- HgCsI₃ (space group Pnma): r²SCAN+rVV10 calculated energy gap 1.96 eV
- TiO2 (space group P-3m1): r2SCAN meta-GGA calculated energy gap 2.97 eV; vs experiment: TiO2 (phase not stated): band gap = 3.0 eV (bulk)
- HgNaP (space group P6₃/mmc): HSE06 hybrid DFT calculated energy gap 0.00 eV
- MoAlCa₂O₆ (space group P2₁/c): r²SCAN+U calculated energy gap 1.09 eV
- Lu₅TlS₈ (space group C2/m): HSE06 hybrid DFT calculated energy gap 2.88 eV
- Ba2OI2 (space group Ibam): HSE06 hybrid DFT calculated energy gap 4.14 eV
- ordered CdBr₀.₇₅Cl₁.₂₅ (space group Pm): HSEsol calculated energy gap 4.30 eV
- Cd₃MgNaP₃ (space group P2₁/m): HSE06 hybrid DFT calculated energy gap 1.01 eV
- MnBe₄N₄F (space group I4̄): HSE06 hybrid DFT calculated energy gap 2.43 eV
- Sr₄NaB₃N₆ (space group Im3̄m): HSE06 hybrid DFT calculated energy gap 3.11 eV
- Cu₂Ca₃O₄Br₂ (space group I4/mmm): DFT (PBE) calculated energy gap 0.00 eV
- SnHf₂O₆ (space group Pnnm), start: r²SCAN: GW (G0W0 from r²SCAN) calculated energy gap 5.36 eV
- CeNaCs₂F₆ (space group Fm3̄m): HSE06 hybrid DFT calculated energy gap 4.27 eV
- Sr5NbN5 (space group Pbcm): HSE06 hybrid DFT calculated energy gap 1.52 eV
- ordered K₀.₅Li₀.₅SrF₃ (space group Cmc2₁): r2SCAN meta-GGA calculated energy gap 6.95 eV
- potassium tetrachlorochromate(II) (K₂CrCl₄) (space group Pbam): DFT (PBE) calculated energy gap 0.12 eV
- Au₂CsAs (space group Cmcm): HSE06 hybrid DFT calculated energy gap 1.53 eV
- V2O3F (space group Imma): r²SCAN+U+rVV10 calculated energy gap 0.32 eV
- As₂TeSe₂ (space group P2₁/c): HSE06 hybrid DFT calculated energy gap 1.64 eV; vs experiment: As2TeSe2 (amorphous): optical gap = 1.01 eV (optical absorption edge)
- GdScIr4 (space group F-43m): r2SCAN meta-GGA calculated energy gap 0.00 eV
- Ta₂O₃Cl₄ (space group C2/m): r2SCAN meta-GGA calculated energy gap 3.46 eV
- ordered Hg₀.₅Cd₀.₅Te (space group R3m): HSE06 hybrid DFT calculated energy gap 0.59 eV
- CaMg3CdTe5 (space group P1): HSEsol calculated energy gap 2.98 eV
- RuYO₃ (space group Cmcm): r2SCAN meta-GGA calculated energy gap 0.54 eV; vs experiment: RuYO3 (Pnma): band gap = 0.07 eV (temperature dependence of resistivity)
- AgBr₂ (space group C2/m): HSEsol calculated energy gap 0.30 eV
- Cs₂SiAs₂ (space group Ibam): HSEsol calculated energy gap 1.75 eV
- AgTi₂ (space group I4/mmm): r2SCAN meta-GGA calculated energy gap 0.00 eV
- tripotassium phosphide (K₃P) (space group P6₃/mmc): DD-r²SCANH calculated energy gap 1.35 eV
- sodium cyanate (NaOCN) (space group Pnma): DFT (PBE) calculated energy gap 4.69 eV
- Rh₂K₃Rb₆O₉ (space group P1): r2SCAN meta-GGA calculated energy gap 0.00 eV
- CsBrCl (space group I4/mmm): HSE06 hybrid DFT calculated energy gap 3.30 eV
- Cs3Na2Cl5 (space group P-4m2): r²SCAN+rVV10 calculated energy gap 5.39 eV